Calculated properties

| Crystal | Symmetry | System | experiment | Functional | Result |
|---|---|---|---|---|---|
| 3R-MoSSe | R3m, No. 160 | at a pressure of 2 GPa | MoSSe (P3m1): optical gap 1.78 eV (film, 1 layer, 0 K, photoluminescence of the neutral exciton) | TASK | calculated band gap 0.95 eV |
| HfTi2Pt4Sb4 | I-42m, No. 121 | - | - | DFT-r2SCAN | lattice constant a 6.268 Å; lattice constant c 12.27 Å; density 10.62 g/cm³; mean distance to the nearest neighbour 2.663 Å |
| Mn2Fe4Al3In3 | I4/mmm, No. 139 | - | - | DFT-HSE06 | density of states within about 0.4 eV of the Fermi level 0.302 states/eV per atom; spin polarisation near the Fermi level -8.64 %; largest spin moment on one atom 4.291 μB |
| ordered Al0.4Ga0.6N | Imm2, No. 44 | - | Al0.4Ga0.6N (alloy, wurtzite, P63mc): band gap 4.22 eV (film, 295 K, optical transmission) | DFT-PBEsol | calculated smallest direct gap 2.553 eV |